Simulation summary

GeBiSbTe4 (space group R3m, no. 160) was studied in r²SCAN+rVV10, where its hole effective mass m_h* harmonically averaged over directions equals 0.060 m_0.

Mg8O7N (space group Fmmm, no. 69) (small pair separation) was studied in DFT (PBE), where its theoretical largest gap near E_F equals 3.174 eV and its theoretical energy separation between the highest filled and lowest empty states equals 0.000 eV.

Within DFT (PBEsol), N substituting for O in RbH2CdOI3 (space group Cc) (1 in 4) is found to have a unit cell dimension a of 10.75 Å, a b lattice parameter of 10.23 Å, a c-axis length of 8.624 Å, a mean dopant–neighbour distance over the 2 closest atoms of 1.040 Å and an atomic volume change ΔΩ/Ω_0 of -0.670 %.

ZrS (space group P4/nmm) was studied in DFT (PBE), where its volume per atom equals 18.0 A^3/atom. Experimentally, it has a volume of 19.88 Å³/atom (diffraction).